Simulation summary

Formula; Space group; lab value; Method; Result
D019 InSc₃; -; a = 6.42, c = 5.18 Å (X-ray diffraction); HSE06+D3; "lattice constant a 6.269 Å; lattice constant c 5.133 Å"
MnSn2; I4/mcm; a = 6.65, c = 5.43 Å (CuAl2 type (C16)); rVV10; "lattice constant a 6.694 Å; lattice constant c 5.456 Å"
C15 Zn₂Hf; Fd-3m; a = 7.32 Å (diffraction); optB86b-vdW; lattice constant a 7.276 Å
TaCl3; C2/m; -; DFT (PBE); "lattice constant a 6.274 Å; lattice constant b 9.914 Å; lattice constant c 7.217 Å; cell angle β 102.16 degrees"